| compound | symmetry | measured | method | average volume per atom [Å³ per atom] |
|---|---|---|---|---|
| zinc-blende ZnSe | - | volume 22.76 Å³/atom (diffraction) | LDA+U | 21.2 |
| V₃S₅Se | P3m1, No. 156 | - | r2SCAN+D3(BJ) | 17.8 |
| ordered In₀.₆Al₀.₄As₀.₄P₀.₆ | Imm2, No. 44 | - | DFT (r2SCAN) | 24.5 |
| Cu2CdSiTe3S | Cm | - | MACE-MPA-0+D3(BJ) (machine-learned potential) | 25.3 |